Calculated properties

rev-vdW-DF2 predicts that PtS4Zr (P2/m) (+1.5% biaxial strain in the (100) plane) has a hole mass (harmonic mean over directions) of 0.586 m_e, an energy relative to the unstrained cell of 3.685 meV/atom and a mean in-plane stress, positive in tension of 1.983 GPa.

HSE06@PBE predicts that a two-dimensional crystal of SSeSn (+1.2% uniaxial strain along a shortest lattice vector) (remark: doubtful) has an ionization potential of 6.9 eV.

WC gives CuSnO2 (P4mm) (+4.5% uniaxial strain along [001]) a density of states within about 0.2 eV of the Fermi level of 0.409 states/eV per atom and a mean Fermi velocity of 3.394 10⁵ m/s.

DFT (PBEsol) predicts that w-boron nitride (remark: without LO-TO splitting) has a highest zone-center phonon frequency of 1118 cm⁻¹. Experiment gives BN (hexagonal, P63/mmc) a highest zone-centre phonon of 1370 cm⁻¹ (Lorentz oscillator parameters from literature infrared data).

MACE-MPA-0 (machine-learned potential) gives O6PbSr2Ti (P4/mmm) a volume of 14 Å³ per atom.

PBE+D3(BJ) gives ordered In0.25Ga0.75Se0.75S0.25 (P3m1) (-1.6% biaxial strain in the (0001) plane) a volume of 24 Å³ per atom.

HSE06 hybrid DFT gives wurtzite indium(III) arsenide (P63mc) a theoretical band gap of 0.2 eV. Experimentally, InAs (wurtzite, P63mc) has a band gap of 0.44 eV (nanostructure, 300 K, polarized photocurrent spectroscopy).

DFT (PBE) gives niobium(V) oxide (I4/mmm) a volume of 19 Å³ per atom. Experiment gives Nb2O5 (C2/c) a volume of 11.91 Å³/atom (diffraction).

DFT (PBEsol) gives Ga6NbW2 (C222) (on the lattice of NbW2Al6) a density of states within about 0.2 eV of the Fermi level of 0.676 states/eV per atom.

HSE06@PBE gives lithium tellurite (C2/c) (-2.4% biaxial strain in the (001) plane) a theoretical band gap of 4.5 eV.

DFT (PBEsol) predicts that CoPd2PtSi4 (Pm) (+1% uniaxial strain along [010]) has a density of states within about 0.2 eV of the Fermi level of 0.279 states/eV per atom, an energy relative to the unstrained cell of 0.355 meV/atom and a uniaxial stress, positive in tension of 0.887 GPa.

DFT (PBE) gives PbSiGe2 (P3m1) (+1.5% biaxial strain in the (0001) plane) a volume of 28 Å³ per atom.

DFT (PBEsol) predicts that FeMgO2 (C2/m) (remark: not the ground state) has a volume of 9 Å³ per atom.

HSE06 hybrid DFT gives BiSbSe3 (C2/m) (remark: doubtful: the step to a band edge, which was taken from another method's bands, may not hold here) a theoretical band gap of 0.2 eV.

DFT (PBEsol) predicts that SrCu2N2 (P2/m) (-1.5% biaxial strain in the (010) plane) has a density of states within about 0.2 eV of the Fermi level of 0.711 states/eV per atom, an energy relative to the unstrained cell of 4.043 meV/atom and a mean in-plane stress, positive in tension of -3.091 GPa.

revPBE+D3(BJ) predicts that Al3Ga4As7 (R3m) (remark: doubtful: it includes the strain energy of another functional's geometry) has a formation energy of -0.3 eV per atom.

GFN1-xTB (tight binding) predicts that boron arsenide (P63/mmc) (+4.5% uniaxial strain along [11-20], other dimensions held) has a lowest optical phonon at the zone centre (negative if imaginary) of -171.0 cm⁻¹.

DFT (PBEsol) predicts that Al2InN3 (P63mc) has a density of 4.839 g/cm³, a mean distance to the nearest neighbour of 1.924 Å, a lattice constant a of 3.240 Å, a lattice constant c of 15.91 Å and a mean distance from the In site to its 4 nearest neighbours of 2.102 Å.

r2SCAN meta-GGA predicts that ordered KAgSe0.5Te0.5 (P4mm) (+2.4% uniaxial strain along [001]) has an energy relative to the unstrained cell of 1.160 meV/atom and a uniaxial stress, positive in tension of 0.679 GPa.

PW91 predicts that CoIrMn6N2 (Fm-3m) (remark: doubtful: it includes the strain energy of another functional's geometry) has a formation energy of -0.2 eV per atom.

MACE-MPA-0 (machine-learned potential) gives SnZnO2 (C2/m) a lowest optical phonon at the zone centre (negative if imaginary) of -197.5 cm⁻¹.

SevenNet-l3i5 (machine-learned potential) predicts that ordered Hf0.4Zr0.4Ti0.2N (R-3m) (+0.5% biaxial strain in the (0001) plane) has an energy relative to the unstrained cell of 0.746 meV/atom and a mean in-plane stress, positive in tension of 2.058 GPa.

GFN1-xTB (tight binding) predicts that ordered WSe1.75Te0.25 (P3m1) (+3% biaxial strain in the (0001) plane) has a hole mass (harmonic mean over directions) of 0.597 m_e, an energy relative to the unstrained cell of 19.65 meV/atom and a mean in-plane stress, positive in tension of 5.266 GPa.

r2SCAN meta-GGA predicts that O3PbRu (Pm-3m) (at 7.5 GPa) has a net magnetic moment of 0.4 μB per atom.

optB88-vdW predicts that ordered Sn0.25Ge0.75 (P-4m2) (+2% biaxial strain in the (100) plane, other dimensions held) has a density of states within about 0.2 eV of the Fermi level of 0.101 states/eV per atom, an energy relative to the unstrained cell of 7.973 meV/atom and a mean in-plane stress, positive in tension of 2.214 GPa.

RPBE gives a two-dimensional crystal of ordered GaSe0.5S0.5 (-1% biaxial strain in its plane) a theoretical smallest direct gap of 2.235 eV.

MACE-MPA-0 (machine-learned potential) gives ordered InAl0.5Ga0.5Te3 (P1) a formation energy of -0.4 eV per atom.

DFT (PBEsol) gives AlBGaN3 (P3m1) (at 6 GPa) a theoretical band gap of 3.4 eV.

vdW-DF2 predicts that GeHf3O8 (C2/m) has a volume of 13 Å³ per atom.

PBEsol+D3 gives CdZnSSe (P3m1) (+1.5% biaxial strain in the (0001) plane) a hole mass (harmonic mean over directions) of 0.287 m_e.

DFT (PBE) predicts that InO7ScSi2 (C2) (+1% biaxial strain in the (010) plane) has a mean electron effective mass of 0.53 electron masses.

DFT (PBE) predicts that AgMgP (Pnma) (-1.5% biaxial strain in the (001) plane) has a volume of 17 Å³ per atom.